DFT results

CdI2-type hafnium diselenide; PBE+D3(BJ); calculated minimum direct band gap: 1.382 eV; vs lab value: smallest direct gap = 2.02 eV (1T, reflectivity)
In$_{2}$Ga$_{2}$AlAs$_{5}$ (space group R3m), ε_[1$\bar{1}$00] = -2%, uniaxial; PET-MAD-S 1.6 (machine-learned potential); elastic strain energy: 2.619 meV per atom; uniaxial normal stress (compression negative): -1.698 GPa
RuPd$_{2}$Ni$_{3}$Si$_{3}$ (space group Amm2), biaxial ε$_{∥}$ = +3%, (001) plane; DFT-PBEsol; a: 3.724 Å; b-axis length: 10.31 Å; c: 5.859 Å; mass density: 8.475 g/cm³; mean NN distance: 2.321 Å; shortest Si nearest-neighbour distance: 2.244 Å
Li2TaNbO6 (space group C2/c); DFT (LDA); cell volume per atom: 11 Å3/atom
Ta$_{2}$F (space group C2/m); DFT-PBE; D(E) averaged from about 0.2 eV below to about 0.2 eV above E$_{F}$: 0.608 states/eV per atom; average Fermi velocity: 4.994 10⁵ m/s
MgHfSi$_{2}$O$_{7}$ (space group C2), ε_[010] = -3%, uniaxial; DFT-PBE; elastic strain energy: 5.644 meV per atom; uniaxial normal stress (compression negative): -4.927 GPa
MoSeTe (space group P$\bar{6}$m2), shear strain of +4.5% between the [11$\bar{2}$0] and [0001] directions; r2SCAN+rVV10 (remark: without LO-TO splitting); maximum zone-center phonon frequency (no LO-TO splitting): 341 cm-1
Hf$_{3}$TiAl$_{2}$C$_{2}$ (space group P3m1); DFT (r2SCAN); a: 3.215 Å; c: 14.18 Å; mass density: 8.650 g/cm³; mean NN distance: 2.398 Å
Y3Sc4GaN8 (space group Pmmm), +1% uniaxial strain along [100]; DFT-PBEsol; cell volume per atom: 12 Å3/atom
FeCoPtNi (space group Pmmm), -1% uniaxial strain along [010]; DFT-PBEsol (remark: doubtful: the k-mesh, or the interpolation on it, may be too coarse); D(E) averaged from about 0.2 eV below to about 0.2 eV above E$_{F}$: 0.732 states/eV per atom; average Fermi velocity: 3.646 10⁵ m/s; spin polarization near the Fermi level: -38.94 %
FeNiB (space group Ima2), +2.4% uniaxial strain along [010]; WC; D(E) averaged from about 0.2 eV below to about 0.2 eV above E$_{F}$: 0.797 states/eV per atom; spin polarization near the Fermi level: -33.37 %; highest spin moment of any atom: 1.849 μB
rock salt strontium telluride, biaxial ε$_{∥}$ = -3.6%, (111) plane; GW (G0W0 from PBE); calculated minimum direct band gap: 3.245 eV; vs lab value: unstrained SrTe (Fm-3m): smallest direct gap = 3.6 eV (optical spectroscopy)
GaCu$_{2}$InO$_{4}$ (space group P$\bar{3}$m1); r2SCAN+D3(BJ); elastic stiffness coefficient c$_{33}$: 439.5 GPa; elastic stiffness coefficient c$_{44}$: 23.18 GPa; Poisson's ratio (Hill): 0.364; aggregate compressional wave velocity V$_{P}$: 5.832 km s⁻¹; aggregate shear-wave velocity V$_{S}$: 2.700 km s⁻¹; elastic Debye temperature θ$_{D}$: 394.0 K
Ga6NP5 (space group C222), -1.2% biaxial strain in the (001) plane; DFT-PBE; hole conductivity effective mass (directional harmonic mean): 0.198 m₀; elastic strain energy: 2.607 meV per atom; half-trace of the in-plane stress tensor (compression negative): -1.817 GPa
TaNbP$_{2}$ (space group P$\bar{6}$); DFT-PBEsol; D(E) averaged from about 0.4 eV below to about 0.4 eV above E$_{F}$: 0.391 states/eV per atom
WMoS$_{2}$Se$_{2}$ (space group P3m1), biaxial ε$_{∥}$ = +0.5%, (0001) plane; HSE06@PBE; calculated minimum direct band gap: 2.070 eV; vs lab value: WMoS2Se2 (alloy, P63/mmc): optical gap = 1.74 eV (nanostructure, UV-Vis absorbance)